Compound  Symmetry  Case  Method  Remark  Result  expt.
tetragonal intermetallic RuIn$_{3}$  #136  -  PBEsol  -  cell volume per atom 22.1 Å3/atom  -
α-AlF3  R-3c  -  PBE0  -  calculated E$_{g}$ 10.71 eV  band gap 11.0 eV (approximate value)
2H-gallium monophosphide  -  -  GFN1-xTB (tight binding)  -  cell volume per atom 22.5 Å3/atom  GaP (F-43m): volume 20.24 Å³/atom (diffraction)
trigonal WPt$_{3}$SSe$_{7}$  #156  -  rev-vdW-DF2  -  mass per unit volume 8.980 g/cm3; average nearest-neighbor distance 2.518 Å; lattice parameter along the a axis 3.669 Å; lattice parameter c 21.48 Å; average distance from the W site to its 6 nearest neighbors 2.553 Å  -
monoclinic ordered Ge$_{0.5}$Si$_{0.5}$O$_{2}$  #5  +4.5% uniaxial strain along [001], other dimensions held  r2SCAN  -  average nearest-neighbor distance 1.657 Å; minimum first-shell coordination distance d$_{min}$ of Si 1.612 Å; maximum first-shell Si–neighbour separation r$_{max}$ 1.624 Å  -
CaCNSb  R3m  -  PBEsol  -  mass per unit volume 3.442 g/cm3; average nearest-neighbor distance 1.746 Å; lattice parameter along the a axis 4.231 Å; lattice parameter c 17.53 Å; average Sb-site bond length (first coordination sphere) 1.977 Å  -
cubic lanthanum bismuth aluminum oxide (LaBiAl$_{2}$O$_{6}$)  #225  -  RPBE  doubtful  hole effective mass (harmonic mean over directions) 1.328 m_0  -
rocksalt gadolinium(III) nitride  -  -  WC  -  net magnetization 3.50 μB/atom  saturation moment per atom 3.5 μB